According to r2SCAN, monoclinic La3CoSn3 intermetallic (C2/m) has a ⟨q_Bader⟩(La) of 1.32 e, a ⟨q_Bader⟩(Co) of -0.35 e and a ⟨q_Bader⟩(Sn) of -1.20 e.

At the r2SCAN level, Li2TlAgCl6 (R3) shows an electron density-of-states effective mass of 0.67 m₀, a N_C (300 K) of 1.4e+19 cm⁻³, a spacing of the two lowest CBs of 3.80 eV, an effective mass of holes of 5.1 m₀, a hole density-of-states effective mass of 6.8 m₀ and a valence-band effective DOS at 300 K of 4.4e+20 cm⁻³.

According to r2SCAN+rVV10, monoclinic Rb3Ce2BiSe6 (rubidium cerium bismuth selenide) (C2/m) has a minimum Bi–Se interatomic distance of 2.98 Å, a minimum Ce–Se interatomic distance of 2.99 Å and a minimum Rb–Se interatomic distance of 3.43 Å.

According to r2SCAN, orthorhombic CaSi (calcium silicide) (Pnma) has an electric field gradient (EFG) V_zz at calcium nuclei of 1.53 ×10²¹ V/m², an EFG asymmetry parameter η at the Ca site of 0.27, a magnitude of C_Q(Ca) of 1.51 MHz, a frequency of the uppermost Ca NQR line of 0.320 MHz, an electric field gradient (EFG) V_zz at silicon nuclei of -2.94 ×10²¹ V/m² and an EFG asymmetry parameter η at the Si site of 0.90.

At the r2SCAN+U level, Rb2BaPu2O7 (I4/mmm) shows a magnetic moment per atom of 0.00 Bohr magnetons per atom.

According to r2SCAN, orthorhombic Sr2Pt5Cu5 intermetallic (Pmmm) has an unscreened Drude plasma energy of 4.04 eV, a minimum unscreened ħω_p over polarizations of 3.63 eV, a quasi-static Q_LSPR (−ε_1/ε_2) at 633 nm of 0.15, a solar-weighted absorptance of an optically thick sample of 41 %, a VLT (10 nm film) of 21 % and a spectral width of the indefinite-permittivity range of 0.00 eV.

According to r2SCAN, B2 CoFe (Pm-3m) has an electronic density of states at the Fermi level N(E_F) of 0.32 per eV per atom.

According to r2SCAN, orthorhombic La2PdGa3 intermetallic (Fmmm) has an average volume of lanthanum atoms by Bader partitioning of 23.2 Å^3, an average volume of palladium atoms by Bader partitioning of 25.3 Å^3 and an average volume of gallium atoms by Bader partitioning of 23.1 Å^3.

At the r2SCAN level, trigonal BiHfIrO6 (bismuth hafnium iridium oxide) (P-31c) shows a magnetic moment per atom of 0.22 Bohr magnetons per atom.

At the r2SCAN level, Ca3RhIn3Sn2 (P-62m) shows a density of states at the Fermi energy including spin-orbit interaction of 0.63 per eV per atom.

At the r2SCAN shifted to the HSE06 gap level, Ge3N4 (I-43d) shows a static refractive index n(0) of 2.19, an ε_∞ of 4.80, an index of refraction n for 589 nm light of 2.25, a V_d of 29, an absorption threshold for vertical transitions at α = 1 μm⁻¹ of 3.49 eV and a computed absorption threshold measured from the band-gap energy of 0.07 eV. When Ge3N4 (Fd-3m) is measured, the refractive index is 2.4 (Brillouin scattering combined with laser ultrasonics).

At the r2SCAN level, hexagonal Zr2Co12B7 (zirconium cobalt boride) (P-6) shows a ⟨q_Bader⟩(Zr) of 1.82 e, a ⟨q_Bader⟩(Co) of -0.03 e and a ⟨q_Bader⟩(B) of -0.47 e.